Computed values

r2SCAN0 gives AgYS2O8 (C2/m) (at the lattice parameters of AgInS2O8) an onset energy of strong light absorption (abs. coeff. 10/μm) of 9.136 eV, a 589 nm reflectivity of 5.295 %, an optical constant n at 589 nm of 1.598, an extinction coefficient k at 589 nm of 0.000, an optical constant n at 193 nm of 1.725 and an extinction coefficient k at 193 nm of 0.000.
rev-vdW-DF2 predicts that InBiSb2S3Te3 (Cm) (ordered Cm structure with 67% unlike-atom pairs) has an onset energy of strong light absorption (abs. coeff. 10/μm) of 0.762 eV, a 589 nm reflectivity of 58.92 %, an optical constant n at 589 nm of 4.522, an extinction coefficient k at 589 nm of 3.680, an optical constant n at 193 nm of 1.290 and an extinction coefficient k at 193 nm of 1.511.
DFT-r2SCAN gives Rb3ReO4 (Imm2) an onset energy of strong light absorption (abs. coeff. 10/μm) of 3.341 eV, a 589 nm reflectivity of 12.79 %, an optical constant n at 589 nm of 2.113, an extinction coefficient k at 589 nm of 0.025, an optical constant n at 193 nm of 1.287 and an extinction coefficient k at 193 nm of 0.693.
evGW0@PBEsol gives MgZn5S6 (C222) an onset energy of strong light absorption (abs. coeff. 10/μm) of 4.953 eV, a 589 nm reflectivity of 15.21 %, an optical constant n at 589 nm of 2.279, an extinction coefficient k at 589 nm of 0.000, an optical constant n at 193 nm of 2.994 and an extinction coefficient k at 193 nm of 0.853.
mBJ predicts that ordered Sc0.625Ga0.375N (C222) has an onset energy of strong light absorption (abs. coeff. 10/μm) of 3.247 eV, a 589 nm reflectivity of 24.06 %, an optical constant n at 589 nm of 2.926, an extinction coefficient k at 589 nm of 0.002, an optical constant n at 193 nm of 2.550 and an extinction coefficient k at 193 nm of 1.915.
DFT-HSE06 gives Ag3PO4 (P-43n) (+2.25% biaxial strain in the (001) plane, other dimensions held) an onset energy of strong light absorption (abs. coeff. 10/μm) of 5.060 eV, a 589 nm reflectivity of 8.435 %, an optical constant n at 589 nm of 1.819, an extinction coefficient k at 589 nm of 0.009, an optical constant n at 193 nm of 2.116 and an extinction coefficient k at 193 nm of 0.485. As measured, unstrained Ag3PO4 (P-43n) has a refractive index of 1.975 (powder, at 589 nm, grain immersion in index oils).
DFT-HSE06 predicts that scheelite CaWO4 has an onset energy of strong light absorption (abs. coeff. 10/μm) of 6.050 eV, a 589 nm reflectivity of 11.20 %, an optical constant n at 589 nm of 2.006, an extinction coefficient k at 589 nm of 0.000, an optical constant n at 193 nm of 3.027 and an extinction coefficient k at 193 nm of 0.931. As measured, it has a refractive index of 1.93 (scheelite, single crystal, at 589 nm, mean of the principal indices).
DFT-r2SCAN predicts that CaHF (F-43m) has an onset energy of strong light absorption (abs. coeff. 10/μm) of 5.536 eV, a 589 nm reflectivity of 6.372 %, an optical constant n at 589 nm of 1.675, an extinction coefficient k at 589 nm of 0.000, an optical constant n at 193 nm of 1.725 and an extinction coefficient k at 193 nm of 0.656.
DFT-r2SCAN gives Mg2CuGaSe4 (I-4) (at 2 GPa) an onset energy of strong light absorption (abs. coeff. 10/μm) of 2.571 eV, a 589 nm reflectivity of 21.76 %, an optical constant n at 589 nm of 2.741, an extinction coefficient k at 589 nm of 0.137, an optical constant n at 193 nm of 2.728 and an extinction coefficient k at 193 nm of 1.867.
DFT-r2SCAN gives ordered ZnSe0.5S0.5 (Pmc21) an onset energy of strong light absorption (abs. coeff. 10/μm) of 3.834 eV, a 589 nm reflectivity of 20.12 %, an optical constant n at 589 nm of 2.627, an extinction coefficient k at 589 nm of 0.001, an optical constant n at 193 nm of 2.438 and an extinction coefficient k at 193 nm of 1.766.
DFT-HSE06 gives Ca2ZnWO6 (I4/m) an onset energy of strong light absorption (abs. coeff. 10/μm) of 4.754 eV, a 589 nm reflectivity of 13.24 %, an optical constant n at 589 nm of 2.144, an extinction coefficient k at 589 nm of 0.000, an optical constant n at 193 nm of 2.255 and an extinction coefficient k at 193 nm of 1.438.
DFT-PBEsol gives Ba2ZrGeO6 (P4/mmm) an onset energy of strong light absorption (abs. coeff. 10/μm) of 4.149 eV, a 589 nm reflectivity of 16.03 %, an optical constant n at 589 nm of 2.336, an extinction coefficient k at 589 nm of 0.000, an optical constant n at 193 nm of 2.123 and an extinction coefficient k at 193 nm of 0.857.
DFT-r2SCAN gives WTeO6 (P3) an onset energy of strong light absorption (abs. coeff. 10/μm) of 3.161 eV, a 589 nm reflectivity of 19.71 %, an optical constant n at 589 nm of 2.597, an extinction coefficient k at 589 nm of 0.000, an optical constant n at 193 nm of 1.351 and an extinction coefficient k at 193 nm of 1.075.
GW (G0W0@r2SCAN) gives Bi3GaS3Te3 (Pm) (+2.4% biaxial strain in the (001) plane, other dimensions held) an onset energy of strong light absorption (abs. coeff. 10/μm) of 2.216 eV, a 589 nm reflectivity of 40.56 %, an optical constant n at 589 nm of 4.483, an extinction coefficient k at 589 nm of 0.321, an optical constant n at 193 nm of 0.897 and an extinction coefficient k at 193 nm of 1.789.
DFT-HSE06 predicts that Tl2LiAlH6 (Fm-3m) has an onset energy of strong light absorption (abs. coeff. 10/μm) of 3.842 eV, a 589 nm reflectivity of 19.91 %, an optical constant n at 589 nm of 2.611, an extinction coefficient k at 589 nm of 0.000, an optical constant n at 193 nm of 1.732 and an extinction coefficient k at 193 nm of 2.784.
LC-ωPBE gives SiSSe (P21/c) (under uniaxial strain of -1% in the [001] direction) an onset energy of strong light absorption (abs. coeff. 10/μm) of 9.163 eV, a 589 nm reflectivity of 9.246 %, an optical constant n at 589 nm of 1.874, an extinction coefficient k at 589 nm of 0.000, an optical constant n at 193 nm of 2.074 and an extinction coefficient k at 193 nm of 0.000.